When MgTe2 (magnesium ditelluride) (space group I4/mcm, tetragonal) is calculated with DFT-HSE06, the theoretical bandgap is 0.00 eV.
When AuBiS2 (space group R-3m, rhombohedral) (+0.75% (0001) biaxial strain) is calculated with DFT-HSE06 (remark: without LO-TO splitting), the highest Γ-point phonon frequency is 387 cm^-1.
We ran DFT-PBEsol on MgLaCuP2 (space group P3m1, trigonal) and found that its theoretical bandgap is 0.46 eV.
When NaZr2SbTe2 (space group R-3m, rhombohedral) is calculated with DFT-PBEsol, the compression modulus is 50 GPa.
When ordered In0.75Al0.25As0.75Sb0.25 (space group Pmm2, orthorhombic) is calculated with DFT-r2SCAN, the wavenumber of the lowest-lying optical phonon at the Brillouin zone centre (negative if imaginary) is 52.16 cm^-1.
We ran N12 on SrCaAuBi (space group F-43m) and found that its polycrystalline longitudinal sound velocity is 3.021 km/s, its transverse wave speed cT in a polycrystalline solid is 1.715 km/s and its θD from elastic constants is 185.1 K.
We ran r2SCAN+D3(BJ) on ordered SnS1.5Te0.5 (space group P-3m1, trigonal) ((0001) in-plane biaxial strain of +1%, no out-of-plane cell relaxation) and found that its theoretical smallest valence-to-conduction band gap at the same k-point is 0.875 eV.
We ran DFT-r2SCAN on Cu4TiTe4 (space group I-42m, tetragonal) (under uniaxial strain of +1.5% in the [110] direction) and found that its lattice parameter a is 5.999 Å, its unit-cell edge length c is 11.97 Å, its density is 6.261 g/cc, its average nearest-neighbor distance ⟨dNN⟩ is 2.574 Å, its minimum first-shell coordination distance d_min of Cu is 2.555 Å and its longest center-to-vertex distance in the Cu coordination polyhedron is 2.859 Å.
We ran DFT-r2SCAN on Ag2ZnPbSe4 (space group I-4, tetragonal) and found that its wavenumber of the lowest-lying optical phonon at the Brillouin zone centre (negative if imaginary) is 24.07 cm^-1.
When Sr2CuO2I (space group R-3m, rhombohedral) is calculated with DFT-r2SCAN, the compression modulus is 50 GPa.
We ran PBE0 on MgZn3S4 (space group P-4m2) and found that its theoretical smallest valence-to-conduction band gap at the same k-point is 4.282 eV. In the lab, Zn0.75Mg0.25S (alloy, P63mc) shows a band gap of 3.95 eV (film, 300 K, optical transmission).
When SC16 gallium(III) arsenide (space group Pa-3, cubic) (+2.25% (111) biaxial strain) is calculated with CHGNet 0.3.0+D3(BJ) (machine-learned potential), the wavenumber of the lowest-lying optical phonon at the Brillouin zone centre (negative if imaginary) is 44.49 cm^-1.
We ran DFT-HSE06 on Ba2SrZn (space group P4mm, tetragonal) (remark: without LO-TO splitting) and found that its highest Γ-point phonon frequency is 99 cm^-1.
We ran AM05 on Nb4VCrC2N4 (space group Cm, monoclinic) ((100) in-plane biaxial strain of +3%, no out-of-plane cell relaxation) and found that its theoretical bandgap is 0.00 eV.
We ran DFT-PBEsol on SrB2PtO6 (space group R-3, rhombohedral) (external pressure of 4 GPa) and found that its volume per atom is 11.1 Å³/atom.
When Pb3SnS4 (space group R-3m, rhombohedral) ((0001) in-plane biaxial strain of +2.4%, no out-of-plane cell relaxation) is calculated with DFT-r2SCAN, the E_strain is 11.53 meV atom⁻¹ and the average in-plane stress (tensile positive) is 2.807 GPa.
When W3Ru (space group Immm, orthorhombic) is calculated with DFT-r2SCAN, the theoretical bandgap is 0.00 eV.
When ordered Sc0.25Al0.75N (space group R3m, rhombohedral) (+1.5% (0001) biaxial strain) is calculated with r2SCAN+D3(BJ)-ATM, the wavenumber of the lowest-lying optical phonon at the Brillouin zone centre (negative if imaginary) is 105.6 cm^-1, the mean clamped-ion dielectric constant is 4.930, the static refractive index n(0) averaged over directions is 2.220 and the optical anisotropy Δn (ne − no) is -0.060.
When Ca2Sc3GaTe8 (space group Pm, monoclinic) (in the Ca2Al3GaTe8 lattice) is calculated with DFT-PBEsol (remark: without LO-TO splitting), the highest Γ-point phonon frequency is 305 cm^-1.
We ran SG4 on TaNb2W2Mo (space group Cmmm, orthorhombic) and found that its volume per atom is 16.4 Å³/atom.
We ran DFT-r2SCAN on V2CuC (space group R3m, rhombohedral) and found that its heat of formation is -0.27 eV per atom.
We ran OFR2 on V3Re5 (space group P4/mmm, tetragonal) and found that its heat of formation is -0.26 eV per atom.
When V5Al (space group Cmmm, orthorhombic) is calculated with DFT-PBEsol, the wavenumber of the lowest-lying optical phonon at the Brillouin zone centre (negative if imaginary) is 146.2 cm^-1, the electron-phonon coupling parameter is 0.767 and the electron mean free path at 300 K is 2.013 nm.
We ran DFT-HSE06 on VWCu2 (space group Cmmm, orthorhombic) (in the VWIr2 lattice) and found that its theoretical bandgap is 0.00 eV.